Simulation summary

Fe₂SbCl, atomically thin sheet, in the Fe₂AsCl lattice
functional: PBE
calculated VBM–CBM gap: 0.0 eV

4H-silicon carbide, at 4 gigapascals
functional: PBE0@PBE
calculated VBM–CBM gap: 3.8 eV
observed: SiC (4H, P63mc) at ambient pressure: band gap 3.26 eV (300 K)

ZrTiMo₂Si₄ (Pmm2), under uniaxial strain of -2% in the [001] direction
functional: LDA (VWN)
calculated VBM–CBM gap: 0.0 eV

C-type yttria
functional: HSE06@PBE
calculated VBM–CBM gap: 5.8 eV
observed: band gap 5.6 eV (approximate value)

NbSSe, atomically thin sheet, uniaxial strain εyy = -0.75%, y in-plane and ⊥ shortest lattice vector
functional: PBE
calculated VBM–CBM gap: 0.0 eV

CsW₂O₆ (Fd3̄m), ε_biax = +3% in the (001) plane
functional: PBEsol
calculated VBM–CBM gap: 0.0 eV

CoNiCuAl3 (Amm2)
functional: LDA
calculated VBM–CBM gap: 0.0 eV

Si₂CO₆ (C222), at 7.5 gigapascals
functional: HSE06@PBE
calculated VBM–CBM gap: 8.0 eV

Cd2Hg3Se2Te3 (Cm)
functional: PBE
calculated VBM–CBM gap: 0.0 eV

VNiCu (Imm2)
functional: PBEsol
calculated VBM–CBM gap: 0.0 eV

GeSnSTe (P4/mmm), at 3 gigapascals
functional: r2SCAN
calculated VBM–CBM gap: 0.0 eV

indium(III) phosphide (InP) (P6₃mc), in the InAs lattice
functional: HSE06
calculated VBM–CBM gap: 0.7 eV
observed: InP (P63mc): band gap 1.42 eV (nanostructure, 300 K, photoluminescence)

SnGe₂SiO₈ (Imm2)
functional: PBEsol
calculated VBM–CBM gap: 1.7 eV

SnSi7C8 (Cm)
functional: HSE06@PBE
calculated VBM–CBM gap: 2.5 eV

Y₃AlN₄ (R3̄m)
functional: HSE06
calculated VBM–CBM gap: 1.4 eV

W₃O₈ (Cmmm), ε_biax = +0.75% in the (001) plane
functional: PBE
calculated VBM–CBM gap: 0.0 eV